1. monoclinic CoC2N2S2 (C2/m, monoclinic): r2SCAN+rVV10 (remark: without LO-TO splitting) highest phonon wavenumber at q = 0 (without LO–TO splitting) 2172 cm⁻¹
2. monoclinic sodium lanthanum bismuth sulfide (Na2LaBiS4) (P2/m, monoclinic): r2SCAN+D4 (remark: without LO-TO splitting) highest phonon wavenumber at q = 0 (without LO–TO splitting) 267 cm⁻¹
3. orthorhombic VClBr3 (Pmn2_1, orthorhombic), pressurized to 2 GPa: rVV10 (remark: without LO-TO splitting) highest phonon wavenumber at q = 0 (without LO–TO splitting) 452 cm⁻¹
4. trigonal MgTlAsCl6 (P312, trigonal), constrained to the MgTlSbCl6 lattice: PBEsol (remark: without LO-TO splitting) highest phonon wavenumber at q = 0 (without LO–TO splitting) 281 cm⁻¹
5. B2 CoAl, +1.2% shear deformation between [110] and [001]: PBEsol (remark: without LO-TO splitting) highest phonon wavenumber at q = 0 (without LO–TO splitting) 349 cm⁻¹
6. orthorhombic CdHgSTe (Pmm2, orthorhombic), +0.8% isotropic strain within the (001) plane: r2SCAN (remark: without LO-TO splitting) highest phonon wavenumber at q = 0 (without LO–TO splitting) 257 cm⁻¹
7. RbZn4P2As (P4/mmm): LDA (remark: without LO-TO splitting) highest phonon wavenumber at q = 0 (without LO–TO splitting) 318 cm⁻¹
8. orthorhombic MgCu2SiSe4 (Pmn2_1, orthorhombic), uniaxial strain ∥ [010]: +2.4%: PBEsol (remark: without LO-TO splitting) highest phonon wavenumber at q = 0 (without LO–TO splitting) 403 cm⁻¹
9. orthorhombic manganese silicide (Mn5Si) (Cmmm, orthorhombic): PET-OMat-S (machine-learned potential) (remark: without LO-TO splitting) highest phonon wavenumber at q = 0 (without LO–TO splitting) 368 cm⁻¹
10. BaAg2SiSe4 (I-42m): SevenNet-0 (machine-learned potential) (remark: without LO-TO splitting) highest phonon wavenumber at q = 0 (without LO–TO splitting) 363 cm⁻¹
11. HfPt3S8 (P-3m1), -3% biaxial strain in the (0001) plane: HSE06+D3(BJ) (remark: without LO-TO splitting) highest phonon wavenumber at q = 0 (without LO–TO splitting) 378 cm⁻¹
12. tetragonal zinc gallium selenide (ZnGa2Se4) (P-42m, tetragonal): PET-OMAD-S+D3(BJ) (machine-learned potential) (remark: without LO-TO splitting) highest phonon wavenumber at q = 0 (without LO–TO splitting) 272 cm⁻¹ [measured: ZnGa2Se4 (alloy, I-42m): highest zone-centre phonon = 260.4 cm⁻¹ (room-temperature Raman)]
13. Al4BSb5 (R3m): SevenNet-0 (machine-learned potential) (remark: without LO-TO splitting) highest phonon wavenumber at q = 0 (without LO–TO splitting) 469 cm⁻¹
14. BaCa2Bi2 (P-3m1): r2SCAN (remark: without LO-TO splitting) highest phonon wavenumber at q = 0 (without LO–TO splitting) 173 cm⁻¹
15. hexagonal strontium cadmium silicide (SrCdSi) (P6_3/mmc, hexagonal): PBEsol (remark: without LO-TO splitting) highest phonon wavenumber at q = 0 (without LO–TO splitting) 277 cm⁻¹
16. VRh (Cmmm), +0.8% uniaxial strain along [001]: r2SCAN (remark: without LO-TO splitting) highest phonon wavenumber at q = 0 (without LO–TO splitting) 328 cm⁻¹